Compound; Symmetry; Case; Functional; Remark; Result; measured
BiInBr6; -; sheet, +1.2% biaxial strain in its plane; DFT (PBEsol); -; "strain energy per atom 0.653 meV/atom; mean in-plane stress (σ_xx + σ_yy)/2 (negative in compression) 0.220 N/m"; -
Sc; Fm-3m; -; DFT (PBEsol); -; "N(E) within ~0.2 eV of E_F 1.849 states/eV per atom; ⟨v_F⟩ 2.729 10⁵ m/s; Voigt–Reuss–Hill shear modulus 24.78 GPa; modulus of elasticity (Hill average) 64.51 GPa; C11 73.94 GPa; C12 44.38 GPa"; "Sc (P63/mmc): Young's modulus 74 GPa; Sc (α, P63/mmc): shear modulus 29.7 GPa"
WMoS2Se2; P3m1; (0001)-plane biaxial strain: +1%; GFN1-xTB (tight binding); -; calculated lowest direct band-gap energy E_dir 1.139 eV; WMoS2Se2 (alloy, P63/mmc): optical gap 1.74 eV (nanostructure, UV-Vis absorbance)
Ti2Fe4SnC; P4/mmm; under an applied pressure of 2.5 GPa; DFT-LDA; -; density of states at the Fermi level 0.224 states/eV per atom; -
hafnium titanate; P-4m2; -; DFT-LDA; doubtful; electron effective mass m* 0.96 m_e; -
SiGe; P63mc; under biaxial strain of -4.5% in the (11-20) plane, other dimensions fixed; PET-OMAD-S (machine-learned potential); -; lowest zone-centre optic mode frequency (negative when imaginary) 42.74 1/cm; -
Ag3Cu3Pb2; Pmm2; in the unit cell of Ag3Cu3Sn2; DFT-LDA; -; N(E) within ~0.2 eV of E_F 0.246 states/eV per atom; -
Fe4CdB4Pb; Cmmm; under an applied pressure of 16 GPa; DFT (PBEsol); -; net magnetization 0.4 Bohr magnetons per atom; -
Ca5Fe17Ge8; Amm2; -; DFT (PBE); -; "unit-cell parameter a 4.054 Å; b-axis lattice constant 26.04 Å; cell parameter along the c axis 9.088 Å"; -
TaW; Cmmm; +3% uniaxial strain along [010]; EAM (force field); -; "strain energy per atom 13.44 meV/atom; uniaxial stress (tension positive) 8.633 GPa"; -
potassium trifluorostannate(II); Pm-3m; -; DFT (PBEsol); -; bulk modulus 47 GPa; -
PbSiS3; R3c; -; DFT (PBEsol); -; "unit-cell parameter a 6.598 Å; cell parameter along the c axis 21.26 Å; density ρ 4.121 g/cm3; avg. NN distance r_NN 2.217 Å; shortest S nearest-neighbour distance 2.047 Å; maximum first-shell bond length around sulfur 2.047 Å"; -
Cs2CdPbI6; Fm-3m; -; hybrid DFT (HSE06); -; calculated lowest direct band-gap energy E_dir 2.565 eV; -
Zr3Ge3N8; Imm2; uniaxial [001] strain of +1%; HSE06@PBE; -; calculated band gap E_g 1.7 eV; -
PbFe2SnO6; R3; -; PET-OMat-S (machine-learned potential); -; "Voigt–Reuss–Hill shear modulus 52.09 GPa; modulus of elasticity (Hill average) 137.7 GPa; C11 238.2 GPa; C12 113.5 GPa; C13 73.78 GPa; C33 180.2 GPa"; -
δ-molybdenum mononitride; P63mc; +2% [0001] uniaxial strain, lateral dimensions fixed; DFT (PBE); doubtful; strain energy per atom 8.572 meV/atom; -